Q: What does PBEsol+SOC give for WIr3O8 [Immm]?
A: The net magnetization is 0.0 μB/atom.

Task: estimate the rVV10 result for NiCo2Si3 [C2/m] (remark: doubtful: it includes the strain energy of another functional's geometry).
Answer: formation enthalpy -0.3 eV per atom

Task: estimate the HSE06 result for Si2CGe [P-4m2].
Answer: computed min. direct gap 0.513 eV

Q: What does optB86b-vdW give for PtFe2 [Fd-3m]?
A: The net magnetization is 1.7 μB/atom.

Task: estimate the PBEsol result for ordered Cs2AgTa0.5Nb0.5Se4 [F222].
Answer: V/N 34 A^3/atom

Q: What does r2SCAN give for NiGeF6 [R-3]?
A: The net magnetization is 0.2 μB/atom.

Q: What does r2SCAN give for Cu2MgSr [R3m]?
A: The crystallographic density Dx is 4.249 g/cm3, the average distance from each atom to its closest neighbor is 2.719 Å, the lattice parameter along the a axis is 4.299 Å, the c is 17.51 Å and the ⟨dNN⟩ (Cu site, 6-fold coordination) is 2.584 Å.

Q: What does LDA give for quaternary Heusler SnNiCoMn (+1% biaxial (001) strain at constant perpendicular cell length)?
A: The near-Fermi-level density of states (DOS, window half-width ≈ 0.2 eV) is 0.938 states/eV per atom, the mean Fermi velocity ⟨vF⟩ is 3.069 10⁵ m/s, the spin polarisation of the electronic states near the Fermi level is -42.91 % and the largest atomic spin magnetic moment is 3.332 μ_B.

Task: estimate the PBEsol result for Mg3CaSe4 [Cm] (uniaxial [010] strain of -2.4%) (remark: without LO-TO splitting).
Answer: highest optical phonon frequency at Γ 303 1/cm

Q: What does PET-OMAD-S (machine-learned potential) give for SnMg2S3O [Cm] (shear strain of +1.8% between the [001] and [010] directions)?
A: The E_strain is 0.384 meV per atom and the shearing stress is 0.319 GPa.

Task: estimate the PET-OMAD-S (machine-learned potential) result for Sc3SnTe2 [Immm].
Answer: formation enthalpy -1.1 eV per atom

Task: estimate the PBEsol+SOC result for SnMnBa [P4/nmm].
Answer: largest atomic spin magnetic moment 3.872 μ_B and largest magnitude of the atomic orbital moment μL 0.023 μ_B

Task: estimate the vdW-DF result for BiFePbSrO6 [F-43m] (remark: not the ground state; doubtful: it includes the strain energy of another functional's geometry).
Answer: formation enthalpy -1.6 eV per atom

Task: estimate the PBEsol result for Zn3Cd3S4Se2 [P3m1].
Answer: formation enthalpy -0.7 eV per atom

Q: What does PBEsol give for FeCuN [P4/nmm]?
A: The lowest ω_opt(Γ) (< 0 if imaginary) is 59.87 1/cm.

Q: What does B3PW91 give for WAl2O6 [P-31m] (10 GPa)?
A: The computed min. direct gap is 4.697 eV.

Task: estimate the BEEF-vdW result for AgLaSb [P-6m2].
Answer: basal-plane resistivity scaling figure of merit (ρ0λ) 19.66 10⁻¹⁶ Ω m² and product of resistivity and electron mean free path along the c direction 13.89 10⁻¹⁶ Ω m²

Q: What does rVV10 give for 1T-SnSe2 [P-3m1] (uniaxial [1-100] strain of +2.25%)?
A: The E_strain is 3.105 meV per atom and the uniaxial stress σ (positive in tension) is 1.568 GPa.

Task: estimate the PBEsol result for PdCaSb2O6 [R3] (remark: without LO-TO splitting).
Answer: highest optical phonon frequency at Γ 673 1/cm

Task: estimate the optB88-vdW result for Li2YScI8 [C2/m].
Answer: bulk modulus K 15 GPa

Q: What does r2SCAN give for Mn5Mo [C2/m] (remark: doubtful)?
A: The crystallographic density Dx is 7.214 g/cm3, the average distance from each atom to its closest neighbor is 2.587 Å, the lattice parameter along the a axis is 9.164 Å, the unit-cell parameter b is 4.250 Å, the c is 5.439 Å and the angle β between the conventional lattice vectors a and c is 126.3 °.

Q: What does LDA give for CuPd2Sc [P4/mmm]?
A: The lowest ω_opt(Γ) (< 0 if imaginary) is 148.6 1/cm.

Q: What does HSE06 give for Al5NiCo [Cm] (remark: doubtful: it includes the strain energy of another functional's geometry)?
A: The formation enthalpy is -0.1 eV per atom.

Task: estimate the rev-vdW-DF2 result for V [Im-3m].
Answer: V/N 13 A^3/atom
As measured, V (Im-3m) has a volume of 13.85 Å³/atom (300 K, diffraction).

Q: What does PBEsol give for K4Na2AsBi [P-6m2]?
A: The V/N is 35 A^3/atom.

Task: estimate the LDA+U result for InSr3O [Pm-3m].
Answer: bulk modulus K 47 GPa

Task: estimate the r2SCAN+SOC result for SrCa2Sb2 [P-3m1].
Answer: average electron effective mass 0.60 m₀

Q: What does PET-OMat-S (machine-learned potential) give for BePbZn2S4 [I-42m] (remark: without LO-TO splitting)?
A: The highest optical phonon frequency at Γ is 496 1/cm.

Task: estimate the r2SCAN result for Co4CuAgAl2 [Cmmm] (+4.5% biaxial strain in the (001) plane, other dimensions held) (remark: without LO-TO splitting).
Answer: highest optical phonon frequency at Γ 291 1/cm

Q: What does PBEsol give for AlPS3Se [P1] (+1.6% biaxial strain in the (001) plane, other dimensions held)?
A: The E_strain is 1.568 meV per atom and the mean in-plane stress (negative in compression) is 0.658 GPa.

Task: estimate the r2SCAN result for RbBa2O6At [R-3].
Answer: computed min. direct gap 2.314 eV

Task: estimate the SOGGA result for PbMn4Ca2Ge3 [Amm2].
Answer: net magnetization 0.8 μB/atom